Li₂Zr₂Ir₂SnGe in P4̄m2 by r2SCAN meta-GGA -> electronic band gap at the r2SCAN level without SOC 1.74 eV
Ti2ON2 in P1 by r2SCAN meta-GGA -> electronic band gap at the r2SCAN level without SOC 1.27 eV
Ba₃MgPtO₆ in R3̄c by r2SCAN meta-GGA -> electronic band gap at the r2SCAN level without SOC 3.09 eV
C₇H₁₇NO₇S in P1̄ by r2SCAN meta-GGA -> electronic band gap at the r2SCAN level without SOC 6.00 eV
KHgScCl₆ in P3̄1c by r2SCAN meta-GGA -> electronic band gap at the r2SCAN level without SOC 3.21 eV
ordered Ba₀.₂Sr₀.₈O in C2/m by r2SCAN meta-GGA -> electronic band gap at the r2SCAN level without SOC 3.41 eV
C6I2F4 in P21/c by r2SCAN meta-GGA -> electronic band gap at the r2SCAN level without SOC 3.24 eV
Ag₅AsSe₄Cl₂ in Amm2 by r2SCAN meta-GGA -> electronic band gap at the r2SCAN level without SOC 0.81 eV
C24H24I2S2Si2 in P-1 by r2SCAN meta-GGA -> electronic band gap at the r2SCAN level without SOC 1.27 eV
Tl₃NbO₄ in Imm2 by r2SCAN meta-GGA -> electronic band gap at the r2SCAN level without SOC 2.85 eV
OsSe2 in C2/m by r2SCAN meta-GGA -> electronic band gap at the r2SCAN level without SOC 0.68 eV
KIn2GaBr4 in P2/m by r2SCAN meta-GGA -> electronic band gap at the r2SCAN level without SOC 1.76 eV
Li₆ZnBr₈ in Fm3̄m by r2SCAN meta-GGA -> electronic band gap at the r2SCAN level without SOC 3.95 eV
Cu₈SiS₆ in Pmn2₁ by r2SCAN meta-GGA -> electronic band gap at the r2SCAN level without SOC 1.14 eV; vs experimental value: Cu8SiS6 (phase matching PDF 00-039-1198, Pmn21): band gap = 1.84 eV (film, photoluminescence)
Li₂CuBr₂Cl in Cmc2₁ by r2SCAN meta-GGA -> electronic band gap at the r2SCAN level without SOC 2.71 eV
Rb₂BeGeCl₆ in R3m by r2SCAN meta-GGA -> electronic band gap at the r2SCAN level without SOC 3.92 eV
C₅H₆F₆O₂ in P1 by r2SCAN meta-GGA -> electronic band gap at the r2SCAN level without SOC 6.41 eV
BaBiCuSe3 in P21/m by r2SCAN meta-GGA -> electronic band gap at the r2SCAN level without SOC 0.89 eV
Ba₂V₂Te₂O₁₁ in P2₁/m by r2SCAN meta-GGA -> electronic band gap at the r2SCAN level without SOC 3.55 eV
CuInHfS₃ in P2₁/m by r2SCAN meta-GGA -> electronic band gap at the r2SCAN level without SOC 0.84 eV
Ag₂CdP₂S₆ in C2/c by r2SCAN meta-GGA -> electronic band gap at the r2SCAN level without SOC 2.28 eV; vs experimental value: band gap = 2.49 eV (298 K, diffuse reflectance)
AuScO₂ in P6₃/mmc by r2SCAN meta-GGA -> electronic band gap at the r2SCAN level without SOC 2.24 eV
dipotassium sodium citrate in P1̄ by r2SCAN meta-GGA -> electronic band gap at the r2SCAN level without SOC 4.99 eV
NaLi2PO4 in Pnma by r2SCAN meta-GGA -> electronic band gap at the r2SCAN level without SOC 6.13 eV